Simulation summary

Within TPSS, AgIrS2 (space group R-3m) is found to have a computed band gap of 0.87 eV. Within HSE03, RuIn₃ (space group P4₂/mnm) ((110) plane strained biaxially by +2%, remaining dimensions unchanged) is found to have a computed E_g^dir of 0.844 eV. AgCuSb (space group F4̄3m) ((001)-plane biaxial strain: -4.5%) was studied in r²SCAN, where its D_calc equals 8.547 g/cm^3, its mean nearest-neighbour distance equals 2.652 Å, its shortest center-to-vertex distance in the Sb coordination polyhedron equals 2.652 Å, its maximum distance from Sb to its first-shell neighbors equals 2.652 Å and its (001) out-of-plane strain equals 6.962 %. Within PET-OMAD-S (machine-learned potential), SrPdSb (space group P63/mmc) is found to have a lowest zone-centre optic mode frequency (negative when imaginary) of 47.04 cm^-1. Within HSE06, YPt₃P (space group P4mm) is found to have a density of states within about 0.2 eV of the Fermi energy of 0.352 states/eV per atom. Experiment gives unstrained Ni2B (I4/mcm) a volume of 8.82 Å³/atom (diffraction). Within OFR2, Ni2B (space group I4/mcm) (-1.2% uniaxial strain along [001]) is found to have a V/N of 8.5 Å3/atom. Within PET-OMat-S (machine-learned potential), Cu₇Ga (space group Fm3̄m) is found to have a V/N of 12.2 Å3/atom. RbCoSe₂ (space group I4̄m2) was studied in PBEsol, where its density of states within about 0.2 eV of the Fermi energy equals 0.915 states/eV per atom. Within evGW0@PBEsol, LiMgZrAu (space group F-43m) is found to have a computed E_g^dir of 0.708 eV. Within HISS, BAl₃N₂P₂ (space group P3m1) is found to have a lowest zone-centre optic mode frequency (negative when imaginary) of -434.3 cm^-1. Within PBEsol, Ag₂Rh₅ (space group I4/mmm) (+1% axial strain in the [001] direction) is found to have a V/N of 14.4 Å3/atom. Pb₄CdS₃Se₂ (space group I4mm) was studied in LDA, where its E_f equals -0.55 eV/atom. Within PBEsol, Fe₂Pd₃Au (space group P4/mmm) is found to have a density of states within about 0.2 eV of the Fermi energy of 0.690 states/eV per atom, a spin polarisation of the electronic states near the Fermi level of -56.43 %, an isotropic shear modulus μ (Hill approximation) of 67.99 GPa, a Hill Young's modulus E_H of 182.2 GPa, a C11 of 311.1 GPa and a C12 of 98.63 GPa. Hf₂SnGeO₈ (space group C222) was studied in PBEsol, where its E_f equals -2.55 eV/atom. Within r²SCAN, PtAg₃Zn₄ (space group P4/mmm) (remark: doubtful) is found to have a c-axis length of 14.20 Å. CsYTe₂ (space group P6₃/mmc) (lattice fixed to that of CsLaTe₂) was studied in HSE06, where its computed band gap equals 2.36 eV. HfZrNbTe₆ (space group P3m1) was studied in HSE03, where its computed band gap equals 0.00 eV. Within MACE-MPA-0 (machine-learned potential), Cu3Au-type VIr₃ is found to have a lowest zone-centre optic mode frequency (negative when imaginary) of 112.1 cm^-1. Within r²SCAN, AgCu (space group P4/mmm) (remark: without LO-TO splitting) is found to have a highest optical phonon frequency at Γ of 199 cm^-1. MgNiTh₂N₄ (space group Pmm2) (under +1.5% shear between [001] and [100]) was studied in mTASK, where its density of states within about 0.2 eV of the Fermi energy equals 0.155 states/eV per atom. Within PBEsol, BaAg₂Ge₃ (space group P6/mmm) is found to have a polarization-averaged intraband plasma energy of 6.991 eV, a free-carrier plasma energy in the ab plane of 7.104 eV, an intraband plasma frequency ω_p (E ∥ c) of 6.757 eV, an orientation-averaged ρλ product of 11.04 10⁻¹⁶ Ω m², a basal-plane resistivity scaling figure of merit (ρ_0λ) of 10.88 10⁻¹⁶ Ω m² and a ρλ figure of merit for c-axis transport of 11.37 10⁻¹⁶ Ω m². Within HSE06+D3, Mn₂F₃I (space group Cm) (remark: not the ground state) is found to have a D_calc of 3.481 g/cm^3, a mean nearest-neighbour distance of 2.139 Å, a unit cell dimension a of 10.96 Å, a unit-cell edge length b of 6.270 Å, a c-axis length of 4.230 Å and a β (conventional cell) of 105.3 °. Within HISS, TaNbMn (space group Imma) (remark: doubtful: the cell isn't fully relaxed) is found to have a density of states within about 0.2 eV of the Fermi energy of 0.685 states/eV per atom, a spin polarisation of the electronic states near the Fermi level of 10.02 % and a maximum spin magnetic moment on a single atom of 3.843 μB. Within PBEsol, ordered Al₀.₅Ga₀.₅N (space group P4/mmm) is found to have a highest phonon frequency at q = 0 for the cell used in the calculation of 641.3 cm^-1 and an AlN–GaN mixing energy (Fm3̄m endmembers as reference) of 35.34 meV atom⁻¹.